Crystal & Space group & Case & Theory & Remark & Result & experimental value \\
\hline
triclinic TiCa$_4$N$_4$ & No. 2 & - & r²SCAN & - & mean atomic volume 15.7 Å^3/atom & volume 15.77 Å³/atom (diffraction) \\
hexagonal Ta$_7$LaO$_{19}$ & No. 188 & - & HSE06 & - & calculated minimum direct energy gap 4.73 eV; calculated band gap including spin-orbit coupling 4.59 eV & - \\
hexagonal Nb$_4$ZnS$_8$ & No. 186 & - & r²SCAN & - & heat of formation -1.20 eV atom⁻¹ & - \\
cubic Os$_3$Ge$_3$As$_4$(111) surface & No. 229 & - & r2SCAN+rVV10 & - & ionization potential (IP) 4.79 eV & - \\
cubic HgCa$_7$O$_8$ & No. 225 & - & HSE06 & - & calculated energy gap 3.36 eV & - \\
trigonal Hf$_{15}$Bi$_6$CsN$_{12}$ & No. 162 & - & PBEsol & - & density ρ 11.79 g/cm^3; decomposition energy (negative if stable) 43 meV per atom; DOS(E$_F$) 0.31 per eV per atom & - \\
Li5CoN3 & Pmmn & - & r²SCAN & - & heat of formation -0.41 eV atom⁻¹ & - \\
NaBiTe2 & C2/c & (001) surface & r2SCAN+rVV10 & - & surface energy 0.32 J/m^2 & - \\
monoclinic UB$_4$O$_8$(310) surface & No. 15 & - & r²SCAN & - & surface energy 0.84 J/m^2 & - \\
monoclinic MoLi$_{47}$O$_{24}$ & No. 6 & - & r²SCAN & - & density ρ 2.34 g/cm^3; decomposition energy (negative if stable) 167 meV per atom; cohesion energy 3.85 eV atom⁻¹ & - \\
monoclinic MoSn$_3$Hg$_4$Ag$_8$Te$_8$Se$_8$ & No. 5 & - & r2SCAN+rVV10 & - & mean atomic volume 29.8 Å^3/atom & - \\
trigonal IrSe$_2$ & No. 164 & - & r²SCAN & - & calculated energy gap 0.00 eV & IrSe2 (Pnma): optical gap 1.0 eV (300 K, direct, approximate) \\
orthorhombic AlCo$_6$Mn$_5$ & No. 65 & - & r²SCAN & - & mean atomic volume 11.4 Å^3/atom & - \\
trigonal Ba$_{23}$ZnSb$_8$B$_8$O$_{24}$(01$\bar{1}$1) surface & No. 156 & - & r²SCAN & may be polar & surface energy 0.64 J/m^2 & - \\
tetragonal Pt$_{23}$Ti$_3$Mg$_2$ & No. 99 & - & r²SCAN & - & net magnetic moment μ 0.00 Bohr magnetons per atom & - \\
rhombohedral Th$_2$GeTe & No. 166 & - & PBEsol & - & heat of formation -1.00 eV atom⁻¹ & - \\
BeGaB3O7 & C2/m & - & HSE06 & - & net magnetic moment μ 0.00 Bohr magnetons per atom & - \\
monoclinic Ru$_2$Y$_5$O$_{12}$ & No. 12 & - & r2SCAN (on a learned potential's structures, which DFT didn't relax again where its forces were small, with any size correction from that potential's own relaxations) & - & lowest energy barrier for long-range migration of interstitial Cu 2.02 eV & - \\
hexagonal Nb$_6$AsS$_7$ & No. 174 & - & r²SCAN & - & heat of formation -1.21 eV atom⁻¹ & - \\
tetragonal PtRhCsGe$_2$ & No. 119 & - & r²SCAN & - & bulk modulus B 44 GPa & - \\
monoclinic TcReMoSr$_2$TlO$_{12}$ & No. 13 & - & HSE06 & - & calculated energy gap 1.62 eV & - \\
orthorhombic Sc$_2$Sr$_3$N$_4$ & No. 52 & - & HSE06 & - & calculated energy gap 2.72 eV & - \\
hexagonal Sn$_3$Th$_3$Y$_2$(10$\bar{1}$0) surface & No. 193 & - & r²SCAN & on (10−10), C next to Y, H to Th and Y & DFT-r2SCAN reaction barrier for CH$_4$ dissociation starting from the free molecule and clean surface 0.77 eV; dissociation barrier of adsorbed CH$_4$ (r2SCAN) 0.87 eV; energy of the CH$_4$ dissociation transition state with the r2SCAN functional 0.77 eV; r2SCAN energy of CH$_4$ fragments coadsorbed on neighboring sites -0.16 eV & - \\
rhombohedral AgNaF$_2$ & No. 166 & - & r²SCAN & - & calculated energy gap 1.96 eV & - \\